1. CHfNV (space group P4/mmm, #123): MACE-MPA-0 (machine-learned potential) (remark: without LO-TO splitting) highest phonon wavenumber at q = 0 (without LO–TO splitting) 584 cm^-1
2. Sn3SiS8 (space group Immm): MACE-MPA-0 (machine-learned potential) formation energy -0.19 eV/atom
3. AlNbO₄ (space group Pbcn, #60): PBEsol V/N 10.0 A^3/atom
4. C₄Nb₃Ta (space group C2/m, #12), pressure: 4.5 GPa: PET-MAD-S 1.6 (machine-learned potential) V/N 11.1 A^3/atom
5. orthorhombic tridymite (O₂Si) (space group C222₁, #20), -2% (001) biaxial strain: PET-OMAD-S (machine-learned potential) V/N 14.7 A^3/atom; vs experiment: unstrained O2Si (C2221): volume 15.08 Å³/atom (diffraction)
6. AgCoCuSn (space group R3m, #160): PET-OMat-S (machine-learned potential) softest optical mode frequency at q = 0 (negative if unstable) -32.43 cm^-1
7. AlCu₂Sn (space group P6̄m2, #187), at the lattice parameters of Au₂AlSn: LDA mean magnitude of the group velocity on the Fermi surface 10.43 10⁵ m/s
8. As₄Fe (space group C2/c, #15), +1.5% (100) biaxial strain: PBEsol energy relative to the unstrained structure 5.483 meV/atom, direction-averaged in-plane stress σ_ip (positive for tension) 3.255 GPa